Mg7Zn (P-6m2), +1% uniaxial strain along [1-100]
functional: SevenNet-0 (machine-learned potential)
cell volume per atom: 22 Å3/atom

Ga4AlInN6 (R3)
functional: PBEsol
cell volume per atom: 12 Å3/atom

Ag2Al (Pmmn), -1.5% biaxial strain in the (001) plane
functional: EAM (force field)
cell volume per atom: 17 Å3/atom

Pb2Ge3C (Cm)
functional: PET-OMAD-S (machine-learned potential)
cell volume per atom: 24 Å3/atom

Ca2AlCrF10 (P-1), at 6 GPa
functional: r2SCAN
cell volume per atom: 12 Å3/atom

FePSe (P21/c), -1.5% uniaxial strain along [001]
functional: r2SCAN
cell volume per atom: 14 Å3/atom

paratellurite (TeO2)
functional: PBEsol
cell volume per atom: 14 Å3/atom
observed: volume 14.70 Å³/atom (diffraction)

Fe3Co3Pt2 (Fmmm), -1.5% biaxial strain in the (010) plane
functional: r2SCAN
remark: doubtful: it relaxed to a cell whose proportions differ from the given one's by over 8%
cell volume per atom: 13 Å3/atom

MnCN2 (P63/mmc)
functional: PBEsol
remark: not the ground state
cell volume per atom: 11 Å3/atom

BaSrAl4O8 (P1)
functional: PBEsol
cell volume per atom: 14 Å3/atom

Ag9Li (Pmmm)
functional: HSE06
cell volume per atom: 18 Å3/atom

LaFCl2 (R3m), +1.5% uniaxial strain along [1-100]
functional: r²SCAN+D3(BJ)
cell volume per atom: 24 Å3/atom

ScPd (Cmmm)
functional: LDA
cell volume per atom: 17 Å3/atom
observed: ScPd (Pm-3m): volume 17.69 Å³/atom (diffraction)

C16H12N2O8PtS4 (P-1), at 2 GPa
functional: r²SCAN+rVV10
cell volume per atom: 10 Å3/atom
observed: C16H12N2O8PtS4 (P-1) at ambient pressure: volume 11.49 Å³/atom (173 K, diffraction)

MnRuCo3Ni3 (Amm2)
functional: PET-OMat-S (machine-learned potential)
cell volume per atom: 11 Å3/atom

GaBP2 (P-4m2)
functional: MACE-MPA-0 (machine-learned potential)
cell volume per atom: 16 Å3/atom

Cs4MgCdSn2 (C2/m)
functional: SOGGA
cell volume per atom: 44 Å3/atom

BaSr2AlO4F (I4/mcm)
functional: SevenNet-l3i5 (machine-learned potential)
cell volume per atom: 15 Å3/atom

MoNbS4 (Pmmn)
functional: r²SCAN+D3(BJ)
cell volume per atom: 19 Å3/atom

LaScAg2Cd2P4 (P3m1)
functional: PBEsol
cell volume per atom: 20 Å3/atom

Pt3O8 (R-3)
functional: LDA
cell volume per atom: 10 Å3/atom

Rb2Sc2Bi2Se (I4/mmm)
functional: optPBE-vdW
cell volume per atom: 35 Å3/atom

Ca4As2ClI (R-3m), R-3m order with 20% unlike pairs
functional: PBEsol
cell volume per atom: 28 Å3/atom

ScNb3C2P2 (P3m1), +0.5% uniaxial strain along [1-100]
functional: HISS
cell volume per atom: 14 Å3/atom